Calculated properties

Task: estimate the GGA-PBEsol result for Cr2OSe (space group No. 166) (lattice parameters set to Mn2OSe values).
Answer: mean NN distance 2.304 Å and average nearest-neighbor distance at the 3-coordinate Cr site 2.235 Å

Task: estimate the PBEsol+D3(BJ) result for a nanosheet of ordered In0.5Ga0.5S.
Answer: average in-plane Young's modulus of the sheet 67.48 N/m

Task: estimate the MACE-MPA-0 (machine-learned potential) result for Fe4HgPb (space group No. 187).
Answer: E_form 0.53 eV atom⁻¹

Task: estimate the WC result for 2H-SiC (space group P63mc) (started as wurtzite).
Answer: E_form -0.25 eV atom⁻¹
When SiC (phase not stated) is measured, the formation enthalpy is -62.76 kJ/mol (298 K).

Q: What does GGA-PBE give for Ru2Co3Ni3 (space group No. 99)?
A: The magnetic moment per atom is 0.68 μB/atom.

Q: What does PW91 give for galena (lead(II) sulfide) (space group No. 225) (starting from the R3m structure) (remark: doubtful: it includes the strain energy of another functional's geometry)?
A: The energy relative to the rock-salt phase is -0.02 meV atom⁻¹.

Q: What does MACE-MPA-0 (machine-learned potential) give for ordered CdGe0.5Si0.5O3 (space group No. 146) (remark: without LO-TO splitting)?
A: The highest-frequency Γ mode without LO–TO splitting is 699 cm-1.

Q: What does GGA-PBEsol give for dipotassium tungstate (space group No. 12) (under biaxial strain of -0.8% in the (001) plane)?
A: The lattice parameter along the a axis is 12.22 Å, the lattice parameter b is 6.052 Å, the c lattice constant is 7.524 Å, the ρ_calc is 4.314 g/cm³, the mean NN distance is 2.035 Å and the min. O–1NN distance is 1.783 Å.
As measured, K2WO4 (C2/m) has a = 12.39, b = 6.105, c = 7.56 Å (crystal structure determination, on the paper's own axes). As measured, unstrained K2WO4 (monoclinic, C2/m) has a density of 4.208 g/cm³.

Task: estimate the HSE06@PBE result for NaPSeTe (space group No. 156).
Answer: theoretical bandgap energy 0.29 eV

Task: estimate the GGA-PBE result for InAl5N6 (space group No. 8).
Answer: cell volume per atom 11.4 Å^3/atom

Q: What does r2SCAN meta-GGA give for rock-salt tantalum monocarbide?
A: The cell volume per atom is 11.1 Å^3/atom.
When it is measured, the volume is 11.04 Å³/atom (diffraction).

Q: What does SevenNet-0 (machine-learned potential) give for Zr10SiAsSb6 (space group P-31m) (-1% uniaxial strain along [0001])?
A: The elastic strain energy is 0.470 meV atom⁻¹ and the uniaxial normal stress (compression negative) is -0.736 GPa.

Q: What does GGA-PBEsol give for Fe2PtNi (space group No. 65)?
A: The lattice parameter along the a axis is 5.123 Å, the lattice parameter b is 7.303 Å, the c lattice constant is 2.611 Å, the ρ_calc is 12.42 g/cm³ and the mean NN distance is 2.562 Å.

Task: estimate the HSE06@PBE result for WMoS2Se2 (space group P3m1) (+1% biaxial strain in the (0001) plane) (remark: doubtful: the k-points may have missed a band edge, or a crossing of bands).
Answer: theoretical bandgap energy 1.15 eV
Measurements on WMoS2Se2 (alloy, P63/mmc) find an optical gap of 1.74 eV (nanostructure, UV-Vis absorbance).

Task: estimate the r2SCAN+rVV10 result for SnWS4 (space group No. 10).
Answer: average nearest-neighbor distance at the 6-coordinate W site 2.421 Å

Q: What does LAK give for a sheet of Sb2STe2?
A: The theoretical bandgap energy is 0.97 eV.